How well do first-principles methods describe RbBe2P3O10 (C2/c)?

Volume
- calculated, r2SCAN: 13.22 Å³/atom
- lab: 13.11 Å³/atom (diffraction)